Computed values

ordered Sn0.25Ge0.75Se0.75Te0.25 (space group Pm, #6), (001) in-plane biaxial strain of +1.2%
functional: rev-vdW-DF2
computed minimum vertical band gap: 0.555 eV

NaLuTe2 (space group P-6m2)
functional: PBEsol
density of states N(E) averaged over approximately EF ± 0.4 eV: 0.397 states/eV per atom
energy relative to the P63/mmc ordering: 238.1 meV atom⁻¹

CsCuCoS2 (space group I-4m2, #119), under uniaxial strain of +4.5% in the [001] direction
functional: PBEsol
volume: 20.8 Å³/atom

chromium selenide bromide (CrSeBr) (space group C2/m, #12)
functional: r2SCAN+rVV10
ρ: 5.002 g/cm^3
mean nearest-neighbor separation: 2.520 Å
lattice parameter a: 13.64 Å
cell parameter along the b axis: 3.611 Å
unit-cell edge length c: 6.388 Å
lattice angle β of the conventional cell: 117.2 °

FeNi5 (space group Cmmm, #65)
functional: PBEsol
ρ: 9.200 g/cm^3
mean nearest-neighbor separation: 2.443 Å
lattice parameter a: 3.482 Å
cell parameter along the b axis: 10.38 Å
unit-cell edge length c: 3.490 Å
average Ni-site bond length (12 nearest neighbors): 2.459 Å

rhombohedral molybdenum disulfide, +3% [1-100]/[0001] shear strain
functional: HSE06+D3
computed minimum vertical band gap: 2.294 eV
harmonic mean of the directional hole effective masses: 0.711 m₀
strain energy Es: 0.749 meV atom⁻¹
τ: 0.459 GPa
experiment: unstrained MoS2 (2H, P63/mmc): hole mass = 0.8 m_e (in the basal plane, 20 K, ARPES)

FePtNi4 (space group Cmmm)
functional: EAM (force field)
GH: 65.25 GPa
Hill Young's modulus EH: 175.5 GPa
Poisson's ratio (Voigt–Reuss–Hill average): 0.345
vL (polycrystal): 4.816 km/s
aggregate shear-wave velocity VS: 2.342 km/s
θD from elastic constants: 349.1 K

BaLa2Ir (space group R-3m, #166)
functional: PBEsol
ρ: 6.556 g/cm^3
mean nearest-neighbor separation: 3.185 Å
lattice parameter a: 4.211 Å
unit-cell edge length c: 30.06 Å
average Ir-site bond length (6 nearest neighbors): 2.843 Å

3R-silver gallium oxide
functional: PBEsol
volume: 11.9 Å³/atom
experiment: AgGaO2 (Pna21): volume = 13.59 Å³/atom (293 K, diffraction)

TaNi7 (space group P-6m2, #187)
functional: HSE06
volume: 11.2 Å³/atom

CuGa2PS2 (space group I-4m2, #119), under uniaxial strain of +4.5% in the [001] direction
functional: TM
remark: doubtful: the cell isn't fully relaxed
me*: 0.16 m₀

SmSF (space group P4/nmm, #129), external pressure of 8 GPa
functional: PBEsol
relative volume change: -6.955 %